DFT results

With DFT (LDA), we obtain for Sn2Si3 [C2/m] a calculated band gap of 0.25 eV. With HSEsol, we obtain for rhombohedral KYTe2 [R-3m, no. 166] a calculated band gap of 1.87 eV. Calculations on tetragonal ordered Cs0.25K0.25Rb0.5LiTe [I4mm, no. 107] (-0.75% biaxial strain in the (001) plane) with DFT (r2SCAN) yield a calculated band gap of 2.86 eV. Calculations on triclinic B6N2P2SbAs [P1, no. 1] with hybrid DFT (HSE06) yield a calculated band gap of 1.41 eV. With hybrid DFT (HSE06), we obtain for monoclinic K2CdSiS4 [C2, no. 5] a calculated band gap of 3.83 eV. With BLYP, we obtain for AgCu2Al [P4/mmm] a calculated band gap of 0.00 eV. Calculations on tetragonal La2PdZnAs2O2 [P-4m2, no. 115] (-0.8% uniaxial strain along [100]) with hybrid DFT (HSE06) yield a calculated band gap of 0.00 eV. With r2SCAN+SOC, we obtain for orthorhombic TaRh2 [Cmcm, no. 63] (-2.4% biaxial strain in the (010) plane) a calculated band gap of 0.00 eV. With DFT (r2SCAN), we obtain for zircon-type LuPO4 [I4_1/amd, no. 141] (-1.5% uniaxial strain along [001]) a calculated band gap of 6.96 eV. Measurements on unstrained LuPO4 (I41/amd) find a band gap of 8.27 eV (approximate value). Calculations on Ca2YAgSe4 [P2/m] with DFT (LDA) yield a calculated band gap of 0.38 eV. Calculations on layered perovskite Sr2VO4 (+1.6% biaxial strain in the (100) plane) with PBEsol+DMFT yield a calculated band gap of 0.00 eV. Experimentally, Sr2VO4 (I4/mmm) has a band gap of 0.2 eV (film, optical conductivity). With DFT (r2SCAN), we obtain for orthorhombic MgZr3N [Pmmm, no. 47] (-3.6% biaxial strain in the (100) plane, other dimensions held) a calculated band gap of 0.00 eV.